Computed values

1. cadmium sulfide (CdS) in P63mc, on the lattice of CdSe: PBEsol lowest optical phonon at the zone centre (negative if imaginary) 50.06 cm⁻¹
2. CsKMnF5 in C2/m: PBE+U net magnetic moment 0.50 μB per atom
3. Sr2ScNbO6 in Amm2, +1.5% biaxial strain in the (010) plane: MACE-MPA-0 (machine-learned potential) energy relative to the unstrained cell 4.615 meV/atom, mean in-plane stress, positive in tension 3.446 GPa
4. Cs2O6BrCl in Cm: WC (remark: doubtful: it includes the strain energy of another functional's geometry) formation energy -0.75 eV per atom
5. CsCl-type AlRu: PBE volume 13.6 Å³ per atom [experiment: volume = 13.39 Å³/atom (diffraction)]
6. Ir2PtNi in Pmmm: LDA computed band gap 0.00 eV
7. In2GaAlS6 in R3: PBE elastic constant C33 129.0 GPa, elastic constant C44 22.13 GPa, hole mass (harmonic mean over directions) 0.694 m_e
8. In3GaO6 in R3, -1.6% biaxial strain in the (0001) plane: PBE (remark: doubtful) hole mass (harmonic mean over directions) 1.539 m_e
9. LaMnRuSi2 in I-4m2, +1.5% uniaxial strain along [100]: SevenNet-l3i5 (machine-learned potential) volume 17.7 Å³ per atom
10. ScAlN2 in P-6m2, on the lattice of InAlN2: LDA lowest optical phonon at the zone centre (negative if imaginary) -291.5 cm⁻¹, mean electronic relative permittivity 6.338
11. AuCu2Ti in F-43m: r2SCAN+rVV10 (remark: doubtful: it includes the strain energy of another functional's geometry) formation energy -0.16 eV per atom
12. MoVSe4 in P-6m2: rev-vdW-DF2 lattice constant a 3.309 Å, lattice constant c 12.82 Å, density 6.322 g/cm³, mean distance to the nearest neighbour 2.515 Å, shortest distance from Se to its first shell of neighbours 2.489 Å, longest distance from Se to its first shell of neighbours 2.540 Å
13. silver (Ag) in R-3m, -1.5% uniaxial strain along [1-100]: SCC-DFTB (tight binding) volume 19.2 Å³ per atom [experiment: unstrained Ag (Fm-3m): volume = 16.87 Å³/atom (diffraction)]
14. vacancy-ordered double perovskite rubidium hexachlorostannate in Fm-3m: PBEsol formation energy -1.55 eV per atom [experiment: formation enthalpy = -1529 kJ/mol (single crystal, 298 K)]
15. SnO2 in Fd-3m: HSE06@PBE computed band gap 3.28 eV [experiment: SnO2 (rutile, P42/mnm): band gap = 3.7 eV (0 K)]
16. TiCu in Amm2, -1% uniaxial strain along [100]: r2SCAN volume 14.3 Å³ per atom [experiment: unstrained TiCu (P4/mmm): volume = 14.08 Å³/atom (diffraction)]
17. Al2B4N5As in P3m1, at 6 GPa: r2SCAN+D4 density of states within about 0.4 eV of the Fermi level 0.158 states/eV per atom
18. Pb2ZrHfO6 in P4/mmm: GW (G0W0@PBE) computed band gap 2.56 eV
19. Pb2LuNbO6 in Fm-3m: PBEsol lowest optical phonon at the zone centre (negative if imaginary) -186.1 cm⁻¹
20. CsCl-type cesium iodide, at 2 GPa: PBE0@PBE computed smallest direct gap 5.785 eV [experiment: CsI (Pm-3m) at ambient pressure: band gap = 6.2 eV]
21. InAlO3 in C2/m, +1.5% uniaxial strain along [001]: PBEsol lattice constant a 12.79 Å, lattice constant b 3.165 Å, lattice constant c 6.013 Å, density 5.293 g/cm³, mean distance to the nearest neighbour 1.849 Å, shortest distance from Al to its first shell of neighbours 1.763 Å
22. Hf3Ta2Al3 in P63/mcm: MACE-MPA-0 (machine-learned potential) formation energy -0.32 eV per atom
23. MoWO6 in Amm2, -1.6% biaxial strain in the (001) plane: HSE06@PBE computed smallest direct gap 3.200 eV
24. Hf2ZrNb3N6 in P3m1: LDA density of states within about 0.4 eV of the Fermi level 0.378 states/eV per atom